Simulation summary

| Compound | Space group | Case | Method | Remark | Result | experimental value |
|---|---|---|---|---|---|---|
| orthorhombic ScInTe3 | Cmc2_1 | - | rVV10 | without LO-TO splitting | top zone-centre optical mode 217 cm^-1 | - |
| Ge2N2O | Imm2 | -0.8% biaxial strain in the (001) plane | DFT-PBEsol | - | V/N 13.7 Å³ per atom | unstrained Ge2N2O (Cmc21): volume = 13.68 Å³/atom (diffraction) |
| hexagonal ordered Si0.5Ge0.5 | P6_3mc | (10-10) biaxial strain, ε∥ = +1%, ε⊥ = 0 | Tersoff (force field) | - | strain energy 2.762 meV per atom; direction-averaged in-plane stress σip (positive for tension) 2.036 GPa | - |
| InAlS3 | R32 | - | DFT-PBEsol | - | V/N 19.5 Å³ per atom | - |
| BePb3S4 | C2/m | - | DFT-PBEsol | - | hole conductivity effective mass (directional harmonic mean) 0.278 mₑ; Voigt–Reuss–Hill shear modulus 17.34 GPa; modulus of elasticity (Hill average) 43.58 GPa; Poisson's ratio (Hill) 0.256; isotropic aggregate VP 2.883 km/s | - |
| trigonal Ca2In2S5 | P-3m1 | - | HSE06+D3 | - | wavenumber of the lowest-lying optical phonon at the Brillouin zone centre (negative if imaginary) 23.13 cm^-1 | - |
| cubic double perovskite PIN | - | - | DFT-PBEsol | without LO-TO splitting | top zone-centre optical mode 830 cm^-1 | - |
| SrMoO4 | C2/c | - | MACE-MPA-0 (machine-learned potential) | - | V/N 15.3 Å³ per atom | SrMoO4 (I41/a): volume = 14.64 Å³/atom (298 K, diffraction) |
| monoclinic Ni4LiCu | P2/m | - | HISS | - | calculated bandgap 0.00 eV | - |
| Rb2ZrCl2Br4 | C2/m | - | DFT-PBEsol | without LO-TO splitting | top zone-centre optical mode 305 cm^-1 | - |
| rhombohedral Ba2LaTaO6 | R-3 | - | HSE06+BSE | doubtful | EB of the lowest-lying direct exciton 0.843 eV; energy of the first bright exciton 4.677 eV; n at 589 nm including e–h interaction 2.129 | - |
| tetragonal La5LuIn2N2 | I4/mmm | - | HISS | - | V/N 26.0 Å³ per atom | - |
| rhombohedral Hf2NbMo3 | R-3m | - | PET-OMAD-S (machine-learned potential) | - | wavenumber of the lowest-lying optical phonon at the Brillouin zone centre (negative if imaginary) 125.2 cm^-1 | - |
| Ta5Rh2 | I4/mmm | - | SevenNet-0 (machine-learned potential) | without LO-TO splitting | top zone-centre optical mode 204 cm^-1 | - |
| orthorhombic GaAlNAs | P222_1 | (010) biaxial strain, ε = -1% | DFT-r2SCAN | doubtful: the average over energy may be far from the value at the Fermi level itself, and can even change the other way | density of electronic states g(E) within roughly 0.2 eV on either side of the Fermi level 0.147 states/eV per atom | - |
| monoclinic Nb2WTiC4 | Cm | - | PET-OMat-S (machine-learned potential) | without LO-TO splitting | top zone-centre optical mode 607 cm^-1 | - |